Simulation summary

* ordered Ge<sub>0.75</sub>Sn<sub>0.25</sub> (space group P-3m1), -0.8% (0001) biaxial strain: PBE (remark: without LO-TO splitting) highest Γ-point phonon frequency 262 1/cm
* OsPSb (space group Pmn21): PBE Voigt–Reuss–Hill shear modulus 109.1 GPa, VRH Young's modulus 266.4 GPa, Poisson's ratio from the Hill-averaged bulk and shear moduli 0.221, longitudinal acoustic velocity (polycrystalline average) 5.425 km/s, transverse wave speed c<sub>T</sub> in a polycrystalline solid 3.246 km/s
* YMg<sub>3</sub>Si<sub>2</sub> (yttrium magnesium silicide) (space group P6/mmm): PET-OMat-S (machine-learned potential) bulk modulus B<sub>0</sub> 59 GPa
* MgSnPbBr<sub>6</sub> (magnesium tin lead bromide) (space group P312): HSE06@PBE computed direct gap E<sub>g</sub>,dir 2.703 eV
* TiNbN2 (space group C2/m), -1% biaxial strain in the (001) plane: PBE N(E) within ~0.4 eV of E<sub>F</sub> 0.422 states/eV per atom
* WMo2ReS8 (space group P3m1), (0001) biaxial strain, ε = -0.5%: PBE+D3(BJ) cell volume per atom 17 Å³ per atom
* scandium (space group Im-3m): r2SCAN bulk modulus B<sub>0</sub> 57 GPa [experiment: Sc (P63/mmc): bulk modulus = 56.6 GPa (CRC Handbook value)]
* ordered HgTe<sub>0.5</sub>S<sub>0.5</sub> (space group Fmmm), pressurized to 4 GPa: optB86b-vdW N(E) within ~0.2 eV of E<sub>F</sub> 0.463 states/eV per atom
* intermetallic CuTaCo<sub>2</sub> (space group P4/mmm): EAM (force field) (remark: doubtful: it relaxed to a cell whose proportions differ from the given one's by over 8%) minimum optical phonon frequency ω<sub>min</sub> at the Γ point (imaginary modes negative) 135.2 1/cm
* ordered Ge<sub>0.75</sub>Si<sub>0.25</sub> (space group R3m): PET-OMat-S (machine-learned potential) minimum optical phonon frequency ω<sub>min</sub> at the Γ point (imaginary modes negative) 66.51 1/cm
* ordered CdSe<sub>0.375</sub>Te<sub>0.625</sub> (space group Pm), Pm atomic arrangement with 46% mixed pairs: LDA cell volume per atom 31 Å³ per atom
* ordered Sc<sub>0.5</sub>In<sub>0.5</sub>N (space group I4<sub>1</sub>/amd): SevenNet-0+D3(BJ) (machine-learned potential) elastic stiffness constant C<sub>44</sub> 100.1 GPa
* Ge<sub>4</sub>SSe<sub>2</sub>Te (space group Pm), -2% (001) biaxial strain: GW (G0W0@PBE) computed direct gap E<sub>g</sub>,dir 0.816 eV
* ordered Hf<sub>0.75</sub>Zr<sub>0.25</sub>O<sub>2</sub> (space group I-42m), [001] axis strained by +2%, remaining dimensions unchanged: PBEsol nearest-neighbor distance averaged over all atoms 2.052 Å, minimum first-shell distance around Hf 2.047 Å, maximum distance from Hf to its first-shell neighbors 2.053 Å
* 1T-tin diselenide (space group P-3m1), -1.2% (0001) biaxial strain: revPBE+D3(BJ) minimum optical phonon frequency ω<sub>min</sub> at the Γ point (imaginary modes negative) 130.2 1/cm
* HfGe2SiO8 (space group Pmm2): PBE+D3(BJ) (remark: doubtful) m<sub>h</sub>* (harmonic average over directions) 2.931 m₀
* CaCdSnH2 (space group P3m1): PBEsol (remark: without LO-TO splitting) highest Γ-point phonon frequency 1279 1/cm
* rutile germanium dioxide (space group P4<sub>2</sub>/mnm), +2% (001) biaxial strain: CHGNet 0.3.0 (machine-learned potential) cell volume per atom 10 Å³ per atom [experiment: unstrained GeO2 (P42/mnm): volume = 9.26 Å³/atom (diffraction)]
* CaBSiN (space group P4/nmm): PET-OMAD-S (machine-learned potential) cell volume per atom 12 Å³ per atom
* niobium dioxide (space group Pbca), -1% (001) biaxial strain: PBE computed bandgap energy 0.0 eV [experiment: unstrained NbO2 (I41/a): band gap = 0.88 eV]
* TlAg<sub>3</sub>O<sub>2</sub> (thallium silver oxide) (space group R-3m), pressurized to 7.5 GPa: LDA N(E) within ~0.2 eV of E<sub>F</sub> 0.054 states/eV per atom
* In<sub>3</sub>As<sub>2</sub>Sb (space group P3m1), strained +3.6% in shear between [1-100] and [0001]: PET-OMat-S (machine-learned potential) E(ε) − E(0) 2.408 meV/atom, shearing stress (τ) 0.671 GPa
* intermetallic Ti<sub>3</sub>NbCo<sub>12</sub> (space group Cmmm), -2.25% (010) biaxial strain: PET-OMat-S (machine-learned potential) cell volume per atom 11 Å³ per atom
* 2H Cu<sub>3</sub>Al martensite: r2SCAN a-axis lattice constant 4.191 Å, lattice parameter b 5.133 Å, c-axis length 4.484 Å, mass density 7.492 g cm⁻³, nearest-neighbor distance averaged over all atoms 2.561 Å, minimum first-shell distance around Al 2.566 Å